Simulation summary

With evGW0 from r2SCAN, we obtain for KInSe₂ (space group I4̄2d) a minimum vertical QP gap in eigenvalue-only self-consistent GW with fixed W (evGW0) of 2.94 eV. In experiments on KInSe2 (C2/c), the optical gap is 2.71 eV (at an unstated temperature, from a Tauc plot of absorption, on a film).
Calculations on zinc-blende ZnSe with evGW0 from r2SCAN yield a minimum vertical QP gap in eigenvalue-only self-consistent GW with fixed W (evGW0) of 2.93 eV. Experimentally, it has a band gap of 2.58 eV (sphalerite, at Γ).
With evGW0 from r2SCAN, we obtain for HgCd₄Te₅ (space group R3m) a minimum vertical QP gap in eigenvalue-only self-consistent GW with fixed W (evGW0) of 1.09 eV. When HgCd4Te5 (alloy, F-43m) is measured, the band gap is 1.05 eV (300 K, optical transmission).
With evGW0 from r2SCAN, we obtain for Sr₂ScGaO₅ (space group Ima2) a minimum vertical QP gap in eigenvalue-only self-consistent GW with fixed W (evGW0) of 5.45 eV.
Calculations on MgAl₂GeN₄ (space group I4̄2m) with evGW0 from r2SCAN yield a minimum vertical QP gap in eigenvalue-only self-consistent GW with fixed W (evGW0) of 5.52 eV.
With evGW0 from r2SCAN, we obtain for GaAl4Sb5 (space group Imm2) a minimum vertical QP gap in eigenvalue-only self-consistent GW with fixed W (evGW0) of 2.00 eV. When Al0.8Ga0.2Sb (alloy, F-43m) is measured, the band gap is 1.49 eV (300 K, cast ingot, p-type 8.6e17 to 2.8e18 cm-3, optical).
With evGW0 from r2SCAN, we obtain for wurtzite ZnS (space group P6₃mc) a minimum vertical QP gap in eigenvalue-only self-consistent GW with fixed W (evGW0) of 4.04 eV. When ZnS (P63mc) is measured, the band gap is 3.91 eV (2H, 2 K, gap at Gamma).
Calculations on Mg₃TeO₆ (space group R3̄) with evGW0 from r2SCAN yield a minimum vertical QP gap in eigenvalue-only self-consistent GW with fixed W (evGW0) of 6.94 eV.
Calculations on PbSb2O6-type CaSb₂O₆ with evGW0 from r2SCAN yield a minimum vertical QP gap in eigenvalue-only self-consistent GW with fixed W (evGW0) of 6.43 eV.
With evGW0 from r2SCAN, we obtain for FeSi-type RuGe a minimum vertical QP gap in eigenvalue-only self-consistent GW with fixed W (evGW0) of 0.45 eV. In experiments on it, the band gap is 0.15 eV (B20 cubic, ceramic, electrical resistivity).
With evGW0 from r2SCAN, we obtain for Ag₃SbO₄ (space group P4₁22) a minimum vertical QP gap in eigenvalue-only self-consistent GW with fixed W (evGW0) of 1.73 eV.
With evGW0 from r2SCAN, we obtain for Ca3SiO5 (space group P63mc) a minimum vertical QP gap in eigenvalue-only self-consistent GW with fixed W (evGW0) of 5.57 eV.
With evGW0 from r2SCAN, we obtain for K₄CdAs₂ (space group R3̄m) a minimum vertical QP gap in eigenvalue-only self-consistent GW with fixed W (evGW0) of 1.95 eV.
With evGW0 from r2SCAN, we obtain for ZnBeO₂ (space group Pna2₁) a minimum vertical QP gap in eigenvalue-only self-consistent GW with fixed W (evGW0) of 6.05 eV.
With evGW0 from r2SCAN, we obtain for Sr₂CdAs₂ (space group Cmc2₁) a minimum vertical QP gap in eigenvalue-only self-consistent GW with fixed W (evGW0) of 1.42 eV.
Calculations on Ga2S3 (space group P-3m1) with evGW0 from r2SCAN yield a minimum vertical QP gap in eigenvalue-only self-consistent GW with fixed W (evGW0) of 1.75 eV. As measured, Ga2S3 (monoclinic, Cc) has a band gap of 3.05 eV (single crystal, 300 K, thermoreflectance).